{"formula": "Se1 Te1 W1", "sg": "P-3m1, no. 164", "case": "freestanding sheet, 2 layers", "xc": "rVV10", "ionization potential [eV]": 4.28}
{"formula": "rock-salt PbSe", "sg": "Fm-3m", "case": "(110) surface, 10.7 Å film", "xc": "LDA", "surface energy γ [J/m^2]": 0.58}
{"formula": "ZrTiO₄ (zirconium titanate)", "sg": "Pc, no. 7", "case": "(010) face, 5.0 Å film", "xc": "LDA", "E_vac − E_CBM [eV]": 4.87}
{"formula": "Pb (elemental lead)", "case": "film, in (0001) orientation,, about 12 Å thick, with Sn for the outermost Pb", "xc": "PBE", "N(E) within ~0.2 eV of E_F [states/eV per atom]": 0.529}
{"formula": "C2 Hf1 Si1", "sg": "R3m, no. 160", "case": "neutral Hf-site vacancy (VHf), 28-atom cell", "xc": "TASK", "M_tot per cell [μB]": 2, "maximum site-projected spin moment [μB]": 0.290}
{"formula": "Ga1 In1 S3", "sg": "R3c, no. 161", "xc": "HSE06", "computed energy gap [eV]": 1.39, "measured": "Ga1 In1 S3 (P61): band gap = 2.73 eV (imaging spectroscopic ellipsometry)"}
{"formula": "Ag1 Au1 Co1 Ga1", "sg": "P4mm, no. 99", "case": "(110) face, 8.2 Å film", "xc": "vdW-DF-C09", "N(E) within ~0.2 eV of E_F [states/eV per atom]": 0.768}
{"formula": "WMoN2", "sg": "P3m1", "case": "neutral C interstitial, 32-atom cell", "xc": "PBEsol", "maximum host-atom displacement [angstrom]": 0.255}
{"formula": "B4 zinc monoxide", "case": "(10-10) face, 5.6 Å film", "xc": "PBEsol+D3(BJ)", "E_vac − E_CBM [eV]": 4.37, "measured": "electron affinity = 4.6 eV ((10-10) face)"}
{"formula": "Bi1 S1 Sb1 Te2", "sg": "Cm, no. 8", "case": "(010) face, 8.4 Å film", "xc": "HSE06+D3(BJ)", "E_vac − E_CBM [eV]": 4.00}
{"formula": "Hf1 S5 Se1 Sn2", "sg": "P3m1, no. 156", "case": "neutral S-on-Se antisite defect (SSe), 36-atom cell, from the pure elements", "xc": "r2SCAN+D3(BJ)", "E_form [eV]": -0.33}
{"formula": "As3 Ga1 In2", "sg": "I-4m2, no. 119", "case": "(100) face, 6.3 Å film", "xc": "PBEsol", "computed energy gap [eV]": 0.21}
{"formula": "Ga3AsSb2", "sg": "Imm2", "case": "(010) surface, 19.0 Å film", "xc": "r²SCAN", "computed smallest valence-to-conduction band gap at the same k-point [eV]": 0.583}
{"formula": "Hf2 S6 Zr1", "sg": "C2/m, no. 12", "case": "freestanding sheet, 2 layers", "xc": "PBE+D3(BJ)", "ionization potential [eV]": 6.33}
{"formula": "ZrTi3Si8", "sg": "Amm2", "case": "Sb substituting for Si (next to 4 Si and 4 Ti), 1 in 24", "xc": "PBEsol", "substitution energy [eV]": 1.45}
{"formula": "Pb4Te3Se", "case": "sheet", "xc": "rev-vdW-DF2", "formation energy [eV per atom]": -0.33}